First-principles data

| formula | space group | case | expt. | functional | remark | result |
|---|---|---|---|---|---|---|
| CdTbCsSe3 | Cmcm, No. 63 | geometry: r2SCAN-rVV10 | band gap = 2.6 eV (single crystal, (001) face) | r2SCAN+rVV10 with independent particles and HSE06's gap, where absorption reaches 1 per μm | 4f levels left out | theoretical optical (excitonic) gap 3.18 eV |
| C15 Cu2Mg | - | - | volume = 14.42 Å³/atom (diffraction) | rVV10 | - | V/N 15 Å3/atom |
| Zn2Mo3O8 | P63mc | on the r2SCAN+U structure | smallest direct gap = 1.9 eV (single crystal, photoelectrochemical photocurrent spectrum) | G₀W₀@r2SCAN | - | theoretical smallest direct gap 2.90 eV |
| zinc-blende cadmium selenide | - | - | CdSe (P63mc): volume = 28.05 Å³/atom (diffraction) | PBE+D3 | - | V/N 29 Å3/atom |
| yttrium gallium garnet (Y3Ga5O12) | Ia-3d, No. 230 | at the r2SCAN geometry | band gap = 6.6 eV (garnet, 298 K) | B3LYP | - | theoretical smallest direct gap 5.70 eV |
| CuSCN | Pbca | - | a = 6.662, b = 10.994, c = 7.224 Å (diffraction, on the paper's own axes) | revTPSS | - | cell parameter a 6.609 Å; b-axis length 11.033 Å; c 7.180 Å |
| hcp Tb | P63/mmc | - | C33 = 74.4 GPa (hexagonal, single crystal, 298 K), C44 = 21.8 GPa (hexagonal, single crystal, 298 K) | optB86b-vdW | - | elastic stiffness coefficient c33 86.5 GPa; elastic stiffness coefficient c44 21.9 GPa; elastic stiffness coefficient c66 25.2 GPa |
| Heusler Rh2MnSn | Fm-3m | - | volume = 15.20 Å³/atom (diffraction) | HSE06+D3 | - | V/N 15 Å3/atom |
| thallium gallium telluride (TlGaTe2) | I4/mcm, No. 140 | - | - | BEEF-vdW | - | heat of formation -0.4 eV atom⁻¹ |
| Cs2HfF6 | P-3m1 | - | - | PBE+D3 | the highest polar mode's | transverse optical phonon frequency at the Γ point 451 cm^-1 |
| orpiment (diarsenic trisulfide) | - | - | band gap = 2.5 eV (monoclinic) | HSE06+D3 | - | theoretical bandgap 2.5 eV |
| langasite-type STGS | - | - | - | r2SCAN+rVV10 | - | atomisation energy per atom 6.14 eV atom⁻¹ |
| Co3CeB2 | P6/mmm, No. 191 | - | a = 5.057 Å (298 K) | revPBE+D3 | - | cell parameter a 4.976 Å; c 2.975 Å |
| CeTl2P2S7 | P2_1/c, No. 14 | - | volume = 25.06 Å³/atom (175 K, diffraction) | BLYP | it relaxed far from the starting structure | V/N 32 Å3/atom |
| greenockite (cadmium(II) sulfide) | - | - | a = 4.16, c = 6.76 Å (wurtzite, 300 K) | LDA | - | cell parameter a 4.075 Å; c 6.636 Å |
| strontium thiogallate (SrGa2S4) | Fddd, No. 70 | - | a = 12.222, b = 20.501, c = 20.843 Å (orthorhombic layered, single crystal, 293 K, Fddd setting, single-crystal XRD, on the paper's own axes) | r2SCAN+D3 | - | cell parameter a 12.198 Å; b-axis length 20.478 Å; c 20.806 Å |
| chiolite Al3Na5F14 | - | - | formation enthalpy = -7581.4 kJ/mol (chiolite, single crystal, 298.15 K, solid-electrolyte emf) | SCAN | - | heat of formation -3.6 eV atom⁻¹ |
| Heusler AlZrPd2 | - | - | - | PBE0 | - | heat of formation -1.0 eV atom⁻¹ |
| gadolinium manganite (GdMnO3) | Pnma, No. 62 | - | Debye temperature = 474 K (orthorhombic, 300 K) | r2SCAN0 | - | θD 496 K |
| CsCl-type cesium auride | Pm-3m, No. 221 | at the r2SCAN geometry | - | LC-ωPBE | - | theoretical smallest direct gap 5.21 eV |
| hexagonal YMO | P6_3cm, No. 185 | - | volume = 12.41 Å³/atom (293 K, diffraction) | PBEsol | - | V/N 12 Å3/atom |
| HgGdCsSe3 | Cmcm, No. 63 | - | - | r2SCANh | - | heat of formation -1.5 eV atom⁻¹ |
| wurtz-kesterite SnZnLi2Se4 | - | - | band gap = 2.0 eV (powder, diffuse reflectance) | vdW-DF3-opt2 | - | theoretical smallest direct gap 1.44 eV |
| cubic spinel cadmium chromite | - | - | - | LDA | - | highest phonon frequency as q → 0 including the nonanalytic term 682 cm^-1 |
| Cu2BaGeS4 | P3_121, No. 152 | - | - | optB86b-vdW | - | heat of formation -0.9 eV atom⁻¹ |
| Ga3Ce3Ge2O10S3 | P-62c, No. 190 | - | - | HSEsol | - | V/N 15 Å3/atom |
| cubic Laves phase Rh2Gd | - | - | - | PBE0 | - | V/N 18 Å3/atom |
| Lu7CsS11 | Cmce, No. 64 | geometry: r2SCAN-rVV10 | - | HSE06 with spin-orbit coupling | - | theoretical bandgap 2.7 eV |
| calcium fluoride (CaF2) | Fm-3m, No. 225 | - | longitudinal speed of sound = 6.667 km/s (fluorite, 298 K, Hill average of single-crystal constants, pulse ultrasonic), transverse speed of sound = 3.665 km/s (fluorite, 295.5 K, Hill average of single-crystal constants, pulse ultrasonic), Debye temperature = 513.6 K (from elastic constants, ultrasonic elastic constants at low temperature) | AM05 | - | longitudinal sound speed cl 6.48 km s⁻¹; shear wave velocity 3.54 km s⁻¹; θD 490 K |
| IrNb3 | Pm-3n, No. 223 | - | - | r2SCAN0 | - | net magnetic moment μ 0.0 Bohr magnetons per atom |
| cubic rubidium tetrahydroborate | F-43m, No. 216 | - | - | revPBE+D3 | - | cell parameter a 6.952 Å |
| LiV3O8 | P21/m | - | - | r2SCAN+D3 | without LO-TO splitting | highest optical phonon frequency at Γ 1068 cm^-1 |